BLYP predicts that orthorhombic LaIrAuAl₅ [#44] (remark: doubtful: it includes the strain energy of another functional's geometry) has a formation energy from the elements of -0.71 eV per atom.
v2-sregTM gives a (100)-oriented surface of tetragonal ZrGaSe [#129] (d_slab = 3.7 Å) a vacuum work function of 4.60 eV.
HSE12s gives tetragonal SrPdAgGe₂ [#119] an average DOS within approximately ±0.4 eV of the Fermi level of 0.360 states/eV per atom.
r²SCAN+D3(BJ)-ATM predicts that the (100) surface of W2Al5 [P4/mbm] (18.2 Å film) has a vacuum work function of 4.59 eV.
HSE06+D3(BJ) predicts that Gd_Ta in 2H-tantalum(IV) selenide (on 1 of 8 sublattice sites) has an average DOS within approximately ±0.4 eV of the Fermi level of 0.214 states/eV per atom, a spin polarization ratio near the Fermi energy of -15.21 %, a total spin moment per cell of 5.024 μB and a maximum spin magnetic moment on a single atom of 7.046 μB.
DFT (PBEsol) gives orthorhombic Fe₄PdNi₅ [#47] an incompressibility of 213 GPa.
DFT (PBEsol) gives Ba_K (site 2 of 2) in rhombohedral CsK₂InCl₆ [#146] (on 1 of 6 sublattice sites) a total spin moment per cell of 1 μB and a maximum spin magnetic moment on a single atom of 0.341 μB.
DFT (LDA) gives Hf2Zr5NbN8 [P2/m] an average DOS within approximately ±0.4 eV of the Fermi level of 0.318 states/eV per atom.
hybrid DFT (HSE06) gives thortveitite-type indium pyrosilicate an a of 6.635 angstrom, a lattice constant b of 8.642 angstrom and a cell length c of 4.715 angstrom. As measured, it has a = 6.626, b = 8.604, c = 4.707 Å (single crystal, 300 K, single-crystal X-ray diffraction, on the paper's own axes).
DFT (PBEsol) gives neutral V_Pd (site 4 of 5) in tetragonal Mg₃Pd₁₂Ga [#123] (32-atom host supercell) an average DOS within approximately ±0.4 eV of the Fermi level of 0.789 states/eV per atom.
PET-OMAD-S (machine-learned potential) gives a (100)-oriented surface of tetragonal MgAg₂TiS₄ [#82] (d_slab = 8.5 Å) a surface energy per unit area of 0.50 J/m².
hybrid DFT (HSE06) predicts that a (100)-oriented surface of tetragonal ZrSnO₄ [#119] (d_slab = 4.0 Å) has a surface energy per unit area of 0.91 J/m².
MACE-MPA-0 (machine-learned potential) gives a (100)-oriented surface of tetragonal ZrMo₄ [#87] (d_slab = 14.3 Å) a surface energy per unit area of 2.47 J/m².
hybrid DFT (HSE06) gives Bi_Ga in rock-salt gallium monotelluride [#225] (on 1 of 27 sublattice sites) (remark: doubtful) an average DOS within approximately ±0.4 eV of the Fermi level of 0.440 states/eV per atom.
DFT (PBEsol) gives rhombohedral MgPb₃S₄ [#166] (remark: without LO-TO splitting) a maximum zone-center phonon frequency (no LO-TO splitting) of 278 cm⁻¹.
DFT (PBEsol) predicts that orthorhombic Sr₂CdO₃ [#71] has an incompressibility of 90 GPa.
hybrid DFT (HSE06) predicts that KTaN2 [I-42d] has a theoretical widest DOS gap near the Fermi level EF of 3.684 eV and a theoretical energy of the lowest unoccupied state relative to the highest occupied state of 3.684 eV. Experimentally, KTaN2 (Pbca) has a band gap of 2.5 eV (powder, diffuse reflectance).
DFT (LDA) gives a (001)-oriented surface of tetragonal YAu₂ [#139] (d_slab = 17.9 Å) (remark: doubtful: it includes the strain energy of another functional's geometry) a surface energy per unit area of 1.60 J/m².
DFT (r2SCAN) predicts that Nb_Sc in tetragonal Mg₆LaSc [#123] (on 1 of 4 sublattice sites) has an a of 5.147 angstrom, a cell length c of 7.302 angstrom, a ⟨d⟩ from the doped site to its 8 NNs of 2.983 angstrom and a relative variation of the volume per atom of -1.500 %.
DFT (r2SCAN) gives Ca_La (15-fold site) in monoclinic La₂Zn₅Sn [#11] (on 1 of 8 sublattice sites) a substitutional energy of 0.68 eV.
DFT (PBEsol) gives Sn2Si4GeC [Pm] a formation energy from the elements of 0.31 eV per atom.
r²SCAN+SOC gives orthorhombic Sc₂SbBi [#57] an average DOS within approximately ±0.4 eV of the Fermi level of 0.260 states/eV per atom.
TM gives Ti substituting for Cu in wurtzite-stannite Cu2ZnGeS4 [Pmn21] (1 in 8) (remark: doubtful: the cells may differ in a second way, such as a distortion that only some of them made, so their differences needn't come from the stated change) a total spin moment per cell of 1.001 μB and a maximum spin magnetic moment on a single atom of 0.701 μB.
HISS predicts that a (0001)-oriented surface of rhombohedral Ba₄Zn₂In [#166] (d_slab = 9.3 Å) has an average DOS within approximately ±0.2 eV of the Fermi level of 0.695 states/eV per atom.